| formula | space group | functional | result | lab value |
|---|---|---|---|---|
| Ga₂Pt₂Sc | No. 11 | r²SCAN | average Bader volume of Sc 10.9 Å3; average Bader volume of Pt 23.7 Å3; average Bader volume of Ga 14.3 Å3 | - |
| CaNi2Ga | R-3m | r²SCAN | minimum Ni–Ga interatomic distance 2.41 Å; minimum Ca–Ni interatomic distance 2.94 Å; minimum Ca–Ga interatomic distance 3.01 Å | - |
| W₂U₂Cs₂O₁₃ | No. 2 | r²SCAN | volume 19.1 Å³ per atom | volume 18.64 Å³/atom (298 K, diffraction) |
| LaRhZnGe2 | I-4m2 | r²SCAN | formation energy from the elements -0.73 eV/atom | - |